DFT results

Crystal, Space group, Functional, Density of states within about 0.2 eV of the Fermi level [states/eV per atom], Spin polarisation near the Fermi level [%], Largest spin moment on one atom [μB], expt.
CaCo2P2, I4/mmm, revPBE, 0.533, 30.59, 0.549, "ordered moment = 0.35 μB (single crystal, for Co, 4.2 K, zero-field 59Co NMR)"